DFT results

According to r2SCAN meta-GGA, CuInY$_{2}$ (P4/mmm) has a density of states within about 0.4 eV of the Fermi level of 0.725 states/eV per atom.
According to rigid-ion Morse (force field), ordered Mg$_{0.5}$Zn$_{0.5}$SiO$_{3}$ (C2/c) has a shear modulus (Hill average) of 57.56 GPa, a Young's modulus (Hill average) of 144.1 GPa, a highest zone-centre vibration of the computed cell of 1005 cm⁻¹, a Poisson's ratio (Hill average) of 0.251, a longitudinal speed of sound in a polycrystal of 6.923 km/s and a transverse speed of sound in a polycrystal of 3.990 km/s.
According to DFT (PBE), a NiPdGeSi(100) slab (Pmn2$_{1}$) (10.0 Å thick film) has a work function of 4.58 eV.
At the PET-OMAD-S (machine-learned potential) level, a Ta$_{2}$AgLiTe$_{6}$(010) slab (C2/m) (7.3 Å thick film) shows a surface energy of 0.65 J/m2.
At the DFT (PBE) level, matlockite-type BaFI (P4/nmm) (remark: doubtful) shows a lattice constant c of 8.471 Å. Experiment gives it a = 4.654, c = 7.962 Å (PbFCl type, single crystal, X-ray diffraction).
At the DFT-LDA level, Ti$_{2}$ZrSc$_{4}$O$_{12}$ (R$\bar{3}$) (remark: doubtful: it includes the strain energy of another functional's geometry) shows an energy of mixing from Sc4Ti3O12 and Sc4Zr3O12 in the R-3 structure of -2.138 meV/atom.
At the DFT (PBEsol) level, a neutral vacancy on the magnesium sublattice (VMg) in Zn$_{2}$MgTe$_{3}$ (Pmm2) (relative to the pure elements, supercell of 24 atoms) (remark: doubtful: it includes the strain energy of another functional's geometry) shows a defect formation energy of 3.59 eV.
According to revPBE, a neutral interstitial hydrogen atom (H$_{i}$) in MoVN$_{2}$ (P$\bar{3}$m1) (calculated in a cell of 36 atoms) has a density of states within about 0.4 eV of the Fermi level of 0.456 states/eV per atom.
According to DFT (PBEsol), Ni$_{3}$Co$_{2}$Fe (P4mm) has an energy of formation of 0.00 eV/atom.
According to DFT (PBE), a neutral interstitial oxygen atom (O$_{i}$) in AlZnMg$_{14}$ (Amm2) (calculated in a cell of 32 atoms) has a largest shift of a host atom of 0.085 Å.
According to DFT (PBE), a TaTiO$_{4}$(100) slab (I$\bar{4}$m2) (7.9 Å thick film) has a net moment of 0.06 μB/atom.
At the PBE0@PBE level, Ruddlesden–Popper CdCs$_{2}$Cl$_{4}$ (I4/mmm) shows a theoretical band gap of 5.12 eV. Experiment gives CdCs2Cl4 (Ruddlesden-Popper n=1, I4/mmm) an optical gap of 4.91 eV (nanostructure, 11 nm, diffuse reflectance UV-vis).